First-principles data

Task: estimate the PBE+U result for NaMgCoF6 in C2.
Answer: cell volume per atom 12.2 Å3/atom

Q: What does PET-OMAD-S (machine-learned potential) give for CsAg$_{4}$Se$_{3}$ in P4/mmm?
A: The formation enthalpy is -0.30 eV per atom.

Task: estimate the PBE+D3(BJ) result for GaAlAs2 in P3m1 (at 0.5 GPa).
Answer: electron effective mass m* 0.08 m0

Q: What does MACE-MPA-0 (machine-learned potential) give for Li2H6SeSO10 in P1?
A: The formation enthalpy is -1.39 eV per atom.

Task: estimate the r2SCAN result for anti-K2NiF4-type Ca$_{4}$Sb$_{2}$O (-2% biaxial strain in the (001) plane).
Answer: theoretical direct gap E$_{g}$,dir 1.472 eV

Task: estimate the PBEsol result for rock salt PbS.
Answer: formation enthalpy -0.55 eV per atom
In the lab, PbS (Fm-3m) shows a formation enthalpy of -98.3 kJ/mol (galena, 298.15 K).

Task: estimate the SCAN result for BaZrO$_{2}$Se in P4/mmm.
Answer: theoretical energy gap 2.11 eV

Q: What does HSE06 give for ScLuAl$_{2}$O$_{6}$ in P2$_{1}$/c (at 3 GPa)?
A: The theoretical direct gap E$_{g}$,dir is 4.880 eV.

Q: What does HSE06 give for In2CO in P-6m2?
A: The theoretical energy gap is 0.00 eV.

Task: estimate the PBE result for EuMnO$_{2}$ in R$\bar{3}$m (remark: not the ground state; doubtful).
Answer: average DOS within approximately ±0.2 eV of the Fermi level 0.903 states/eV per atom and spin polarisation of the electronic states near the Fermi level 63.88 %

Q: What does SevenNet-l3i5 (machine-learned potential) give for MnO2 in Pnnm?
A: The cell volume per atom is 9.7 Å3/atom.
Experimentally, MnO2 (P42/mnm) has a volume of 9.25 Å³/atom (diffraction).

Task: estimate the PET-OMat-S (machine-learned potential) result for Mo$_{2}$GaC MAX phase (-3.6% biaxial strain in the (11-20) plane, other dimensions held).
Answer: strain energy 51.97 meV per atom and average in-plane normal stress (+ tensile, − compressive) -19.01 GPa